Computed values

Pt<sub>3</sub>Ni<sub>3</sub>P<sub>2</sub> [P-4m2, no. 115]; vdW-DF-C09; calculated band-gap energy: 0.00 eV
B1 CsF; GW (G0W0@PBE); calculated band-gap energy: 8.25 eV; vs observed: band gap 10.0 eV
FeCoNi [P3m1], +3.6% shear strain between [0001] and [1-100]; DFT-PBE; calculated band-gap energy: 0.00 eV
CdZrO<sub>2</sub>Br<sub>2</sub> [P4mm, no. 99]; HSE06@PBE; calculated band-gap energy: 3.03 eV
MoSeTe, atomically thin sheet, +3% biaxial strain in its plane; r2SCAN+rVV10; calculated band-gap energy: 0.00 eV
Ta2NbN3 [P-6m2], +1.6% uniaxial strain along [1-100]; LAK; calculated band-gap energy: 0.00 eV
Ge2ZrSiO6 [Amm2]; DFT-r2SCAN; calculated band-gap energy: 2.98 eV
AlBN2 [P3m1]; PBE0; calculated band-gap energy: 6.29 eV
LaPbAlNbO<sub>6</sub> [F-43m, no. 216], +2% biaxial strain in the (111) plane, other dimensions held; DFT-r2SCAN; calculated band-gap energy: 0.00 eV
NaScTe<sub>2</sub> [I4/mcm, no. 140], at 1 GPa; DFT-r2SCAN; calculated band-gap energy: 1.13 eV; vs observed: NaScTe2 (R-3m) at ambient pressure: band gap 1.2 eV (powder, optical absorption)
ordered ZnSe<sub>0.5</sub>Te<sub>0.5</sub> [P3m1, no. 156], -1.5% biaxial strain in the (11-20) plane; DFT-HSE06; calculated band-gap energy: 1.25 eV; vs observed: unstrained ZnSe0.5Te0.5 (alloy, F-43m): band gap 2.12 eV
α-berlinite (AlPO<sub>4</sub>); DFT-HSE06; calculated band-gap energy: 7.36 eV; vs observed: AlPO4 (phase not stated): optical gap 8.1 eV
PbSnSe2 [R3m]; rev-vdW-DF2; calculated band-gap energy: 0.25 eV
Cr₂AlNbSe₆ [R3, #146]; DFT-HSE06; calculated band-gap energy: 0.00 eV
BaLi<sub>2</sub>S<sub>2</sub> [P-3m1, no. 164]; DFT-PBEsol; calculated band-gap energy: 2.67 eV
BaSrMo<sub>2</sub>O<sub>6</sub> [P4/mmm, no. 123], +2% biaxial strain in the (110) plane; DFT-r2SCAN; calculated band-gap energy: 0.00 eV
HfGeO4 [Cmmm], +0.75% uniaxial strain along [010]; revPBE; calculated band-gap energy: 1.42 eV
InGaAlP<sub>3</sub> [P3m1, no. 156], +4.5% shear strain between [0001] and [11-20]; HSE06@PBE; calculated band-gap energy: 1.70 eV
ordered Sn<sub>0.2</sub>Ge<sub>0.4</sub>Si<sub>0.4</sub> [Cm, no. 8], +1% biaxial strain in the (001) plane; HSE06@PBE; calculated band-gap energy: 0.78 eV
VSe [P63/mmc], on the lattice of VS; DFT (LDA); calculated band-gap energy: 0.00 eV
ZrMoO<sub>5</sub> [I4mm, no. 107], at 12 GPa; HSE06@PBE; calculated band-gap energy: 3.00 eV
TaNbP2 [Imm2]; revTPSS; calculated band-gap energy: 0.00 eV
NiI2 [R-3m], at 3 GPa; DFT (LDA); calculated band-gap energy: 0.00 eV; vs observed: NiI2 (R-3m) at ambient pressure: optical gap 1.25 eV (charge-transfer gap)
PbZnTe2 [P-4m2]; DFT-PBEsol; calculated band-gap energy: 0.17 eV
Pb3Sn2O7 [I4/mmm], at 5 GPa; optB88-vdW; calculated band-gap energy: 1.84 eV
Nb3AsP2 [C2], +1.6% biaxial strain in the (100) plane; DFT-r2SCAN; calculated band-gap energy: 0.00 eV
Al<sub>3</sub>PN<sub>2</sub> [Cmc2<sub>1</sub>, no. 36], -3% uniaxial strain along [001]; DFT-PBE; calculated band-gap energy: 2.22 eV
PbGe<sub>3</sub>Se<sub>4</sub> [Pm, no. 6], -1.5% biaxial strain in the (001) plane; GW (G0W0@PBE); calculated band-gap energy: 0.60 eV
Ti<sub>2</sub>W<sub>3</sub>CN<sub>4</sub> [P3m1, no. 156], -1.5% biaxial strain in the (0001) plane; DFT-PBEsol; calculated band-gap energy: 0.00 eV
Sr<sub>2</sub>TiZrO<sub>6</sub> [P4/mmm, no. 123]; r2SCAN+rVV10; calculated band-gap energy: 2.23 eV
LaHf<sub>2</sub>TaO<sub>8</sub> [I-4, no. 82], on the lattice of LuHf2TaO8; DFT-PBEsol; calculated band-gap energy: 3.68 eV
InGa3Sb4 [R3m]; HSEsol; calculated band-gap energy: 0.54 eV; vs observed: Ga0.75In0.25Sb (alloy, F-43m): band gap 0.5 eV (polycrystal, 300 K, electrical and optical)